vdW-DF-cx predicts that Cd2Mg2SeTe3 (space group R3m) has a volume of 33.0 Å³ per atom.

r²SCAN predicts that Al2SnGeSe3S (space group Cm) has a volume of 24.3 Å³ per atom.

r²SCAN gives SiC2N4 (space group Pn-3m) (at 1 GPa) a volume of 20.7 Å³ per atom.

GGA-PBEsol gives MgZnSnO4 (space group Imma) a volume of 11.5 Å³ per atom.

WC gives MgYAuGa (space group F-43m) a volume of 19.9 Å³ per atom.

HSE predicts that Cs2CuInCl6 (space group Fm-3m) has a volume of 27.5 Å³ per atom.

PET-OMat-S (machine-learned potential) gives Nb2Mo3 (space group C2/m) a volume of 16.7 Å³ per atom.

r²SCAN predicts that TaNb3Ni2 (space group Amm2) (-1.6% biaxial strain in the (100) plane) has a volume of 15.3 Å³ per atom.

rVV10 gives Hf2Se3Te (space group P3m1) (-2.25% uniaxial strain along [1-100]) a volume of 26.8 Å³ per atom.

GGA-PBEsol predicts that AgCuSn2 (space group P4/mmm) has a volume of 19.5 Å³ per atom.

r²SCAN predicts that K2CdGeS4 (space group C2) has a volume of 27.0 Å³ per atom.

rev-vdW-DF2 predicts that AlS (space group R-3m) has a volume of 22.0 Å³ per atom.

r²SCAN+D3(BJ) predicts that Ca2YS3 (space group P-3m1) (-1.5% uniaxial strain along [0001]) has a volume of 21.7 Å³ per atom.

HSE03 predicts that IrPS (space group P213) has a volume of 15.0 Å³ per atom.

HISS gives MgCuNiAl (space group F-43m) a volume of 13.3 Å³ per atom.

GGA-PBEsol predicts that BaSBr (space group Immm) has a volume of 33.9 Å³ per atom.

rVV10 gives Be3ZnAt8 (space group C2) a volume of 37.7 Å³ per atom.

rSCAN predicts that RhPdZnAl (space group P4mm) (at 3 GPa) has a volume of 13.4 Å³ per atom.

GGA-PBEsol predicts that InSb (space group Cmcm) (+3.6% biaxial strain in the (010) plane) has a volume of 28.4 Å³ per atom. When unstrained InSb (F-43m) is measured, the volume is 33.85 Å³/atom (diffraction).

PBEsol+D3(BJ) gives Na2CdI4 (space group Cmmm) a volume of 32.8 Å³ per atom.

LDA gives Sc2CuAg (space group P4/mmm) a volume of 17.3 Å³ per atom.

r²SCAN+SOC gives SrGa2P2 (space group R-3m) a volume of 22.4 Å³ per atom.

r²SCAN predicts that HgCd3S3Se (space group R3m) has a volume of 26.4 Å³ per atom.

PET-OMAD-S (machine-learned potential) gives Ba3Al2MoO9 (space group P-3m1) (at 2 GPa) a volume of 12.1 Å³ per atom.